Simulation summary

| crystal | symmetry | theory | result | experimental value |
|---|---|---|---|---|
| Rb2KAuO2 | Pnnm | DFT-HSE06 | calculated least direct gap 3.14 eV | - |
| KNaPdF6 | P4/nmm | DFT-HSE06 | calculated least direct gap 4.30 eV | - |
| PaOF3 | Cmmm | DFT-HSE06 | calculated least direct gap 5.40 eV | - |
| LiYbAlF6 | P-31c | PBE0 | calculated least direct gap 3.75 eV; density 4.84 g/cm³; energy above competing phases -19 meV/atom | - |
| LaBiO2Te | P3m1 | DFT-HSE06 | calculated least direct gap 2.51 eV | - |
| Cs3Ag2AuBi2 | C2/m | DFT-HSE06 | calculated least direct gap 1.79 eV | - |
| Rb2FeO3 | Ama2 | r2SCAN+U | calculated least direct gap 0.99 eV | - |
| KLiFe2O4 | P6322 | DFT-r2SCAN | calculated least direct gap 2.83 eV | - |
| KFeSn3O8 | Cm | r2SCAN+U | calculated least direct gap 2.24 eV | - |
| KNaO | Fddd | r2SCANh | calculated least direct gap 3.06 eV; density 2.45 g/cm³; energy above competing phases 57 meV/atom | - |
| Li2TiS3 | C2/m | DFT-HSE06 | calculated least direct gap 1.74 eV | - |
| TlRu(SO4)2 | C2/m | DFT-HSE06 | calculated least direct gap 2.34 eV; density 4.63 g/cm³ | - |
| RbMgH3 | P6_3/mmc | DFT-HSE06 | calculated least direct gap 4.23 eV | - |
| Rb2K4O3 | C2/m | DFT-HSE06 | calculated least direct gap 3.03 eV; density 2.98 g/cm³ | - |
| hexagonal CsMgCl3 | P6_3/mmc | r2SCAN0 | calculated least direct gap 7.88 eV; density 3.09 g/cm³; energy above competing phases -32 meV/atom | band gap 8.5 eV, density 3.09 g/cm³ (hexagonal, CsNiCl3 type, single crystal, X-ray density) |
| CdV2O6 | Pm | DFT-HSE06 | calculated least direct gap 4.00 eV | - |